Simulation summary

Task: estimate the GFN1-xTB (tight binding) result for SiSn (P-3m1).
Answer: elastic stiffness c44 11.00 GPa

Q: What does PBEsol give for TiTa2V5C4 (P3m1) (-3% biaxial strain in the (0001) plane)?
A: The out-of-plane strain normal to (0001) is 1.601 %.

Q: What does MACE-MPA-0 (machine-learned potential) give for SnGeSi2O8 (P3m1)?
A: The frequency of the lowest Γ-point optical mode (negative values denote imaginary frequencies) is -228.7 cm^-1.

Task: estimate the PET-MAD-S 1.6 (machine-learned potential) result for Al2AsBi (P3m1) (on the lattice of Al2AsSb).
Answer: Hill-averaged shear modulus GH 29.28 GPa, Young's modulus E in the Hill approximation 76.35 GPa, elastic stiffness c11 103.5 GPa, elastic stiffness c12 48.03 GPa, elastic stiffness c13 36.61 GPa and elastic stiffness c33 135.2 GPa

Q: What does PET-MAD-S 1.6 (machine-learned potential) give for zinc-blende ZnS (+1% uniaxial strain along [110])?
A: The V/N is 19.7 Å³ per atom.
In experiments on unstrained ZnS (F-43m), the volume is 19.84 Å³/atom (diffraction).

Task: estimate the PBE result for wurtzite indium phosphide (+0.8% uniaxial strain along [1-100]).
Answer: elastic strain energy 0.437 meV atom⁻¹ and uniaxial stress (+ tensile, − compressive) 0.670 GPa

Q: What does r2SCAN give for V₃BiO₄F₆ (I4/mmm)?
A: The magnetic moment per atom is 0.00 μB per atom.

Q: What does LDA give for Mn2As (P4/nmm) (spins ferromagnetic)?
A: The magnetic moment per atom is 1.68 μB per atom.

Q: What does PET-OMat-S (machine-learned potential) give for ZrNiAl-type LaPtSn?
A: The E_form is -1.07 eV atom⁻¹.

Q: What does r2SCAN give for Co₂RhNiP₂ (P-62m)?
A: The highest spin moment of any atom is 0.929 μB.

Q: What does PBEsol give for Hg₂STe (P-4m2) (on the lattice of Cd2STe) (remark: doubtful)?
A: The elastic stiffness c44 is 3.20 GPa, the polycrystalline Poisson's ratio ν (Hill average) is 0.446, the longitudinal wave speed cL in a polycrystal is 2.872 km s⁻¹, the shear sound speed (polycrystalline) is 0.899 km s⁻¹ and the elastic-constant Debye temperature TD is 99.25 K.

Q: What does PET-OMat-S (machine-learned potential) give for NaLiMg2Pd2H6 (P-3m1)?
A: The E_form is -0.21 eV atom⁻¹.

Q: What does r2SCAN give for Mg₃Al₄ (C2/m) (-1% biaxial strain in the (001) plane) (remark: doubtful: it includes the strain energy of another functional's geometry)?
A: The elastic strain energy is 4.192 meV atom⁻¹.

Q: What does GW (G₀W₀@PBE) give for B2NP (P3m1) (+1% biaxial strain in the (11-20) plane)?
A: The calculated Eg is 1.21 eV.

Q: What does PBE give for GeSiN₂O (P2₁)?
A: The V/N is 13.2 Å³ per atom.

Task: estimate the PBEsol result for CdPO₃ (R3) (+2.4% uniaxial strain along [0001], other dimensions held).
Answer: calculated Eg 1.36 eV

Task: estimate the r2SCAN result for NbMnC (Pnc2) (+1.2% uniaxial strain along [001]).
Answer: magnetic moment per atom 0.69 μB per atom

Q: What does LAK give for In₃Ga₂BN₆ (P3m1)?
A: The calculated smallest valence-to-conduction band gap at the same k-point is 0.695 eV.

Q: What does r2SCAN+D3(BJ) give for Mo₂Re₂SSe₇ (P3m1)?
A: The density of electronic states g(E) within roughly 0.4 eV on either side of the Fermi level is 0.560 states/eV per atom.

Task: estimate the PBE+D3(BJ) result for Sn₅Ge₅Si₂ (Cm).
Answer: density of electronic states g(E) within roughly 0.4 eV on either side of the Fermi level 0.104 states/eV per atom

Q: What does PBE give for Na₂NbAsO₆ (R32)?
A: The E_form is -1.55 eV atom⁻¹.

Q: What does PBE give for Li2Pt7Pd7 (Cm) (+1.6% biaxial strain in the (010) plane)?
A: The density of electronic states g(E) within roughly 0.4 eV on either side of the Fermi level is 1.107 states/eV per atom, the elastic strain energy is 6.652 meV atom⁻¹ and the mean biaxial stress (tension positive) is 4.783 GPa.

Task: estimate the GLLB-SC result for a sheet of BiCl3 (+1.2% biaxial strain in its plane).
Answer: calculated smallest valence-to-conduction band gap at the same k-point 5.556 eV

Q: What does PET-OMat-S (machine-learned potential) give for Ti₂AlC MAX phase?
A: The V/N is 14.0 Å³ per atom.